BaTiO3 in Amm2, -0.8% uniaxial strain along [100]; rigid-ion Morse (force field) (remark: doubtful); strain energy E$_s$ 0.320 meV/atom; uniaxial stress σ (positive in tension) -1.038 GPa
ordered Ga$_{0.5}$Al$_{0.5}$Sb in No. 12; SCAN (remark: doubtful: it includes the strain energy of another functional's geometry); formation enthalpy 0.05 eV per atom
tetragonal pentamolybdenum trisilicide in No. 140; DFT (PBEsol); electronic density of states near the Fermi level (within about 0.4 eV) 0.625 states/eV per atom
Er$_2$Mn$_2$O$_7$ in No. 227; PBE+U; cell volume per atom 11.2 Å^3/atom [expt.: volume 10.94 Å³/atom (diffraction)]
ordered Zr$_{0.25}$Ti$_{0.75}$N in No. 166; DFT (PBE); lattice constant a 3.069 Å; c-axis length 30.07 Å; D$_{calc}$ 5.909 g cm⁻³; mean NN distance 2.154 Å; minimum first-shell distance around Ti 2.137 Å; d$_{max}$ from Ti to its first coordination shell 2.147 Å
ordered In$_{0.5}$Ga$_{0.5}$As$_{0.5}$Sb$_{0.5}$ in No. 25; DFT (PBEsol) (remark: doubtful: it includes the strain energy of another functional's geometry); formation enthalpy -0.13 eV per atom
niobium monocarbide (NbC) in No. 216; PET-MAD-S 1.6 (machine-learned potential); cell volume per atom 14.1 Å^3/atom [expt.: NbC (Fm-3m): volume 11.16 Å³/atom (diffraction)]
ordered Hf$_{0.75}$Zr$_{0.25}$S$_2$ in No. 25; DFT (PBE); average electron effective mass 0.48 m_0
Mg2PI in R3m; vdW-DF2; orientationally averaged effective hole mass (harmonic average) 0.447 m_0; arithmetic mean of the Voigt and Reuss shear moduli 8.71 GPa; E$_{VRH}$ 23.09 GPa; single-crystal elastic constant C11 57.08 GPa; single-crystal elastic constant C12 23.01 GPa
NbWO$_4$ in No. 65, +1.6% uniaxial strain along [010]; r2SCAN meta-GGA; theoretical energy gap 0.00 eV
Co3O4 in Fd-3m, +4.5% biaxial strain in the (001) plane; DFT (PBE) (remark: doubtful); lowest optical-branch frequency at the BZ center (negative for an imaginary mode) 113.7 cm⁻¹
ordered InTe$_{0.25}$Se$_{0.5}$S$_{0.25}$ in No. 160, -2.25% biaxial strain in the (0001) plane; PBE+D3(BJ); theoretical energy gap 0.32 eV
Ti3Ag in Pm-3m, -2% biaxial strain in the (001) plane; DFT (PBE); electronic density of states near the Fermi level (within about 0.2 eV) 1.695 states/eV per atom; average v$_F$ 1.645 10⁵ m/s; maximum atom-resolved spin moment 0.227 Bohr magnetons; strain energy E$_s$ 5.464 meV/atom; mean in-plane stress σ$_∥$ (positive = tensile) -2.514 GPa
TaAsI in No. 156; PET-MAD-S 1.6 (machine-learned potential) (remark: doubtful: it includes the strain energy of another functional's geometry); formation enthalpy -0.21 eV per atom
Ca$_2$ZnN$_2$ in No. 139; DFT-LDA; theoretical energy gap 0.65 eV [expt.: band gap 1.6 eV (crystalline Ca2ZnN2, powder)]
MnFePtCo in No. 47, -0.5% biaxial strain in the (100) plane; DFT (PBEsol); lattice constant a 3.635 Å; b-axis length 3.642 Å; c-axis length 7.215 Å; D$_{calc}$ 12.68 g cm⁻³; mean NN distance 2.561 Å; minimum first-shell distance around Mn 2.561 Å
FeNbO$_2$S$_2$ in No. 6, at 8 GPa; DFT (PBEsol); magnetic moment per atom 0.12 μB/atom
V2RuFe in P4/mmm, -0.8% biaxial strain in the (100) plane; LAK (remark: doubtful); electronic density of states near the Fermi level (within about 0.2 eV) 0.923 states/eV per atom; spin polarization ratio near the Fermi energy 11.02 %; maximum atom-resolved spin moment 2.274 Bohr magnetons
NaTlO in No. 186, +1% biaxial strain in the (0001) plane, other dimensions held; r2SCAN meta-GGA; theoretical energy gap 1.36 eV
ordered In$_{0.5}$Ga$_{0.5}$N in No. 156; DFT (PBE); theoretical energy gap 0.47 eV [expt.: In0.5Ga0.5N (alloy, wurtzite, P63mc): band gap 1.75 eV (film, 295 K, optical absorption)]
boron arsenide (BAs) in No. 187; GFN1-xTB (tight binding); single-crystal elastic constant C33 23.79 GPa; single-crystal elastic constant C44 1.84 GPa; Hill-averaged Poisson ratio 0.287 [expt.: BAs (cubic, F-43m): Poisson's ratio 0.22]
AlCl3 (aluminum chloride), atomically thin sheet, in-plane strain: +3%, biaxial; HSE06@PBE; theoretical energy gap 6.67 eV
TaZrCN in P3m1, +1.2% uniaxial strain along [1-100]; DFT (PBE); cell volume per atom 12.0 Å^3/atom
CuY$_3$S$_3$TeSe in No. 174; PET-OMAD-S (machine-learned potential); formation enthalpy -1.21 eV per atom
CaPbHf$_2$O$_6$ in No. 123; SevenNet-0+D3(BJ) (machine-learned potential); cell volume per atom 13.9 Å^3/atom
ordered GaP$_{0.5}$Sb$_{0.5}$ in No. 115, +3% biaxial strain in the (001) plane; DFT (PBEsol); lattice constant a 4.201 Å; c-axis length 5.637 Å; D$_{calc}$ 4.878 g cm⁻³; mean NN distance 2.491 Å; minimum first-shell distance around Ga 2.450 Å; d$_{max}$ from Ga to its first coordination shell 2.615 Å
ordered Cd$_{0.5}$Zn$_{0.5}$WO$_4$ in No. 3, +1.5% shear strain between [001] and [010]; DFT (PBEsol); strain energy E$_s$ 0.501 meV/atom; σ$_{shear}$ 0.901 GPa
3C-SiC in F-43m; DFT (PBE) (remark: doubtful: it includes the strain energy of another functional's geometry); total energy with respect to the R3m structure 0.64 meV/atom
HfVTiN$_3$ in No. 164, P-3m1 order with 33% unlike pairs; PET-OMat-S (machine-learned potential); arithmetic mean of the Voigt and Reuss shear moduli 135.8 GPa; E$_{VRH}$ 344.2 GPa; highest Gamma-point phonon wavenumber of the calculated cell 574.7 cm⁻¹; ΔE vs. P3m1 order 5.510 meV/atom; Hill-averaged Poisson ratio 0.268; polycrystalline P-wave velocity 6.992 km s⁻¹
Pb$_4$SnSe$_5$ in No. 139, -1.2% biaxial strain in the (001) plane; GFN1-xTB (tight binding); strain energy E$_s$ 6.847 meV/atom; mean in-plane stress σ$_∥$ (positive = tensile) -3.762 GPa
InGa$_2$N$_3$ in No. 119; PET-OMat-S (machine-learned potential); bulk modulus B$_0$ 147 GPa
face-centered cubic cobalt; DFT (PBE) (remark: doubtful); bulk modulus B$_0$ 214 GPa [expt.: bulk modulus 182 GPa (300 K)]